First-principles data

With DFT-PBEsol, we obtain for rutile NiF2 (P42/mnm) (+2% biaxial strain in the (001) plane) (remark: doubtful) a strain normal to the (001) plane of -2.233 %.
Calculations on fcc Ti with DFT-PBEsol yield an elastic constant C44 of 59.81 GPa, a Poisson's ratio (Hill average) of 0.355, a longitudinal speed of sound in a polycrystal of 5.905 km/s, a transverse speed of sound in a polycrystal of 2.797 km/s and an elastic Debye temperature of 367.1 K. As measured, Ti (P63/mmc) has a Poisson's ratio of 0.321 (293 K), a longitudinal speed of sound of 5.99 km/s (298 K) and a transverse speed of sound of 3.12 km/s (at room temperature). As measured, Ti (hcp, P63/mmc) has a Debye temperature of 420 K (determined near 4 K).
Calculations on CrMnPSb (P3m1) with PET-OMat-S (machine-learned potential) (remark: without LO-TO splitting) yield a highest zone-center phonon of 315 cm-1.
With GLLB-SC, we obtain for wurtzite CdTe (-1% biaxial strain in the (0001) plane) a theoretical band gap of 1.49 eV. Measurements on CdTe (P63mc) find a band gap of 1.47 eV (film, UV-Vis absorption).
With DFT (LDA), we obtain for beta-FeB (Pnma) a volume of 7.5 Å³/atom. Measurements on FeB (Pnma) find a volume of 8.23 Å³/atom (300 K, diffraction).
Calculations on ZrTa8AlC6 (P-6m2) (+1.6% biaxial strain in the (0001) plane) with DFT-PBEsol yield a volume of 13.3 Å³/atom.
Calculations on Al5InN6 (C2/m) with DFT-PBEsol yield a theoretical band gap of 3.38 eV.
With PET-OMAD-S (machine-learned potential), we obtain for B2 ScAl (Pm-3m) (+1.2% biaxial strain in the (001) plane) an energy relative to the unstrained cell of 1.096 meV/atom and a mean in-plane stress, positive in tension of 0.833 GPa.
Calculations on YFe2B2 (I4/mmm) (-1.5% biaxial strain in the (100) plane) with DFT-PBE yield a volume of 12.0 Å³/atom.
With DFT-PBE, we obtain for MnFe10Cu4Ge5 (R-3m) a volume of 12.0 Å³/atom.
Calculations on Ti4C3N (Pm-3m) with DFT (LDA) yield a volume of 9.6 Å³/atom.
Calculations on LaRu2Cd2B (P4/mmm) (+4.5% biaxial strain in the (001) plane) with DFT-PBEsol yield a volume of 18.8 Å³/atom.
With PET-OMat-S (machine-learned potential), we obtain for cubic LaCoO3 a volume of 11.3 Å³/atom. Experiment gives it a volume of 11.15 Å³/atom (diffraction).
Calculations on BiSbSeTe2 (C2/m) (+1.5% biaxial strain in the (100) plane) with PBE+D3(BJ) yield an energy relative to the unstrained cell of 2.882 meV/atom and a mean in-plane stress, positive in tension of 1.061 GPa.
Calculations on Ge2Au2Te5 (P-3m1) (P-3m1 order with 29% unlike pairs) with DFT-PBEsol yield a density of states within about 0.4 eV of the Fermi level of 0.430 states/eV per atom.
With DFT-r2SCAN, we obtain for Ge2As2Te5 (P3m1) (P3m1 order with 29% unlike pairs) (remark: doubtful: it includes the strain energy of another functional's geometry) an energy relative to the P-3m1 order with 29% unlike pairs of -8.185 meV/atom.
With DFT-PBE, we obtain for GaN (+1.2% biaxial strain in the (0001) plane) a lowest optical phonon at the zone centre (negative if imaginary) of 137.9 cm⁻¹.
With DFT-PBE, we obtain for AlAs (R-3m) a volume of 18.7 Å³/atom. Experiment gives AlAs (F-43m) a volume of 22.67 Å³/atom (diffraction).
With DFT-PBE, we obtain for YAl3N4 (Cmmm) (+3% biaxial strain in the (001) plane, other dimensions held) (remark: without LO-TO splitting) a highest zone-center phonon of 670 cm-1.
With PBEsol+D3(BJ), we obtain for Mg6ZnS7 (R-3m) a hole mass (harmonic mean over directions) of 0.894 m_e.
Calculations on Ge3Si2C3 (Pm) (+2.4% biaxial strain in the (100) plane) with GFN1-xTB (tight binding) yield a volume of 15.2 Å³/atom.
Calculations on GaAlAsSb (R3m) (+2% uniaxial strain along [0001]) with DFT-PBEsol yield an energy relative to the unstrained cell of 3.355 meV/atom and a uniaxial stress, positive in tension of 2.139 GPa.
Calculations on NaSr2Ta3O10 (P4/mmm) with SevenNet-l3i5+D3(BJ) (machine-learned potential) yield a lowest optical phonon at the zone centre (negative if imaginary) of -95.11 cm⁻¹.
With DFT-PBEsol, we obtain for InGa2As3 (P3m1) a volume of 24.5 Å³/atom.
With DFT (LDA), we obtain for ZrTiCu2 (Cm) (-0.5% uniaxial strain along [001]) a density of states within about 0.4 eV of the Fermi level of 1.095 states/eV per atom and a largest spin moment on one atom of 0.001 μB.
With DFT-PBEsol, we obtain for KBiHf2O6 (P4/mmm) a formation energy of -2.68 eV/atom.
With PBE0, we obtain for TiSiO4 (F-43m) a theoretical band gap of 6.64 eV.
With DFT-PBE, we obtain for GeTa2C2Sn (P3m1) a density of states within about 0.2 eV of the Fermi level of 0.538 states/eV per atom.
With SevenNet-l3i5 (machine-learned potential), we obtain for InAl2As3 (P3m1) (remark: without LO-TO splitting) a highest zone-center phonon of 340 cm-1.
Calculations on SnCdSeTe (Cm) (on the lattice of SnGeSeTe) with DFT (LDA) yield a density of states within about 0.2 eV of the Fermi level of 0.167 states/eV per atom.
With rev-vdW-DF2, we obtain for W3MoSe5Te3 (P3m1) (remark: doubtful: the gap is so narrow that the bands may be inverted) an electron effective mass of 0.71 m_e.
With DFT-PBE, we obtain for SnGe2Se3 (Cm) a shortest distance from Se to its first shell of neighbours of 2.621 Å and a longest distance from Se to its first shell of neighbours of 3.218 Å.